Within r2SCAN+rVV10, pyrargyrite Ag3SbS3 is found to have a volume per atom of 23.2 Å^3/atom. As measured, it has a volume of 21.94 Å³/atom (diffraction).

Within r2SCAN+U, CrTa2O6 (No. 14) is found to have a maximum altermagnetic spin splitting of 0.09 eV, an average altermagnetic (AM) splitting of opposite-spin bands of 0.022 eV and a stabilization energy of the best altermagnetic state over the best non-altermagnetic state of 1.2 meV per magnetic atom.

Within GGA-PBE, double perovskite La2MgMnO6 is found to have a magnetic moment per atom of 0.00 μ_B/atom.

Within r²SCAN, Ho2HgO4 (No. 12) is found to have a theoretical density of 9.68 g/cc and a formation energy with respect to competing phases of -11 meV atom⁻¹.